First-principles data

When KCoAlCl6 [C2, no. 5] is calculated with r2SCAN+U+rVV10, the formation energy relative to the convex hull is 50 meV/atom and the ρ is 2.48 g/cm3.
We ran r2SCAN on Ca2Pd5Cu5 [Pmmm, no. 47] and found that its maximum ρλ over the transport axes is 16.7 ×10⁻¹⁶ Ω m².
When ordered BaGa1.5Al0.5 [Fmmm, no. 69] is calculated with r2SCAN, the imaginary dielectric function ε2 (interband only) at 0.5 eV is 27, the imaginary dielectric function ε2 (interband only) at 0.75 eV is 22, the imaginary dielectric function ε2 (interband only) at 1 eV is 27, the imaginary dielectric function ε2 (interband only) at 1.25 eV is 24, the imaginary dielectric function ε2 (interband only) at 1.5 eV is 13 and the imaginary dielectric function ε2 (interband only) at 2 eV is 4.8.
We ran HSE06 on strontium telluride (SrTe) [P6_3/mmc, no. 194] and found that its calculated energy band gap is 2.60 eV. In the lab, SrTe (Fm-3m) shows a smallest direct gap of 3.6 eV (optical spectroscopy).
When Ti2Ni2PdPtAl2 [P-4m2, no. 115] is calculated with r2SCAN, the occupation n_5d per Pt atom is 8.9, the occupied Pt 5d band center relative to the Fermi level is -4.68 eV, the occupation n_3p per Al atom is 2.6 and the occupied Al 3p band center relative to the Fermi level is -3.77 eV.
When germania (GeO2) [I-42d, no. 122] is calculated with r2SCAN, the calculated min. direct gap is 4.81 eV. Experimentally, GeO2 (rutile, P42/mnm) has a band gap of 4.6 eV.
When CaPdF6 [R-3, no. 148] is calculated with r2SCAN shifted to the HSE06 gap, the refractive index at 589 nm (E ⊥ c) is 1.66 and the nc(589 nm) is 1.69.
When Fr2K4Zn2O5 [C2/m, no. 12] is calculated with HSE06, the calculated energy band gap is 2.86 eV.